At the PBEsol level, Ru3Rh [#187] shows a density of states within about 0.4 eV of the Fermi level of 0.923 states/eV per atom. According to HSE06, Zn3V2O8 [Cmce] (remark: doubtful: it includes the strain energy of another functional's geometry) has a formation energy of -2.02 eV per atom. At the PBEsol level, Ba4Au3Zn [#25] shows a volume of 32.8 Å³ per atom. According to BEEF-vdW, Bi substituting for Ge in SrCuPtGe2 [I-4m2] (1 in 10) has a density of states within about 0.4 eV of the Fermi level of 0.432 states/eV per atom. According to r2SCAN+rVV10, neutral C_N in a sheet of CuC4N2H4Cl2 (26-atom cell) has a net spin moment of the cell of 1 μB and a largest spin moment on one atom of 0.602 μB. According to r2SCAN+rVV10, a neutral Hf vacancy (next to 3 Co, 1 Ni and 6 Si) in Hf3Co2NiSi3 [P3m1] (36-atom cell, from the pure elements) (remark: doubtful: it includes the strain energy of another functional's geometry) has a formation energy of 2.67 eV. According to PBEsol, neutral V_O (site 2 of 4) in Ba2MnAs2O8 [#2] (26-atom cell, from the pure elements) has a formation energy of 2.26 eV. At the MS-B86bl level, neutral W_Al in W2Mo3AlN6 [#156] (48-atom cell) shows a density of states within about 0.4 eV of the Fermi level of 0.533 states/eV per atom. According to PBEsol, H_O in Zr3O [#167] (1 in 8) has a substitution energy of 5.28 eV. According to r2SCAN, Sc2Mn3Zn4 [#69] has a volume of 14.3 Å³ per atom. At the r2SCAN level, neutral Ca_i in CaPtPdAl2 [#129] (30-atom cell) shows a density of states within about 0.4 eV of the Fermi level of 0.418 states/eV per atom. According to rev-vdW-DF2, a sheet of Ga2TeSe [P3m1] (2 layers) (remark: doubtful) has an ionization potential of 4.99 eV. At the MS0 level, lanthanum cobalt phosphide oxide [#129] shows a computed band gap of 0.00 eV. Measurements on it find a band gap of 0 eV (metallic, no gap). At the LDA level, neutral V_Au in Ba2AgAuAs2 [#187] (24-atom cell) shows a density of states within about 0.4 eV of the Fermi level of 0.215 states/eV per atom. At the r2SCAN level, a neutral N interstitial in Ca8PdAu5 [I-4] (28-atom cell, from the pure elements) shows a formation energy of -0.72 eV. At the HSE06 level, a (010) slab of Ag2GeS2Te [#44] (5.9 Å film) shows a mean distance to the nearest neighbour of 2.356 Å, a distance between the film's outermost nuclei of 3.884 Å and a shortest distance between two atoms of 2.181 Å. According to r2SCAN, Pb substituting for Na (site 3 of 3) in Na3InCl6 [R3] (1 in 9) has a computed widest gap near the Fermi level of 2.543 eV and a computed gap between filled and empty levels of 0.681 eV. According to PBEsol+DMFT, a (10-10) slab of TaIrCo [#194] (3.7 Å film) has a computed band gap of 0.00 eV. At the HSE06 level, the (0001) surface of Ag3Te [P63/mmc] (4.7 Å film) shows an electron affinity of 3.82 eV. At the SevenNet-0 (machine-learned potential) level, TiIrCo [#194] shows a volume of 13.1 Å³ per atom. At the r2SCAN level, the (100) surface of NbSn2 [I4/mmm] (3.6 Å film) shows a mean distance to the nearest neighbour of 2.929 Å, a distance between the film's outermost nuclei of 2.308 Å and a shortest distance between two atoms of 2.929 Å. At the r2SCAN level, La2YScO6 [#187] shows a formation energy of -3.52 eV per atom. At the r2SCAN level, neutral V_Hf in Hf4NiSi [#97] (24-atom cell) shows a density of states within about 0.4 eV of the Fermi level of 0.971 states/eV per atom. According to RS-DDH, Na2SeS [#186] has a computed band gap of 2.16 eV. At the HSE06 level, F_O (5-fold site) in orthorhombic lanthanum titanium trioxide (8.33% F) (remark: doubtful: the cells may differ in a second way, such as a distortion that only some of them made, so their differences needn't come from the stated change) shows a density of states within about 0.4 eV of the Fermi level of 0.243 states/eV per atom. At the HSE06 level, a (100) slab of ZrIrP [#62] (16.2 Å film) shows a work function of 4.61 eV. According to r2SCAN, Pt_Pd in PdAl2 [#225] (12.5% Pt) has a density of states within about 0.4 eV of the Fermi level of 0.376 states/eV per atom. At the r2SCAN-L level, neutral Vac_O (next to 1 Sb and 2 V) in SbVO4 [#109] (24-atom cell) shows a net spin moment of the cell of 8 μB and a largest spin moment on one atom of 1.839 μB. According to TPSS, ScAl4N5 [#8] has a computed widest gap near the Fermi level of 2.917 eV and a computed gap between filled and empty levels of 2.917 eV. Experimentally, Al0.8Sc0.2N (alloy, P63mc) has a band gap of 5.0 eV (film, absorption edge from spectroscopic ellipsometry). According to r2SCAN, Cs2SrSn2S4 [C2/m] has a formation energy of -1.28 eV per atom. At the r2SCANh level, neutral Mg_i in Mg2AgO6I [#146] (40-atom cell) shows a computed gap between filled and empty levels of 1.615 eV. At the TASK level, Re_Mo (site 2 of 4) in a sheet of TiMo4S8Se2 (1 in 8) (remark: doubtful) shows a net spin moment of the cell of 0.333 μB and a largest spin moment on one atom of 0.112 μB.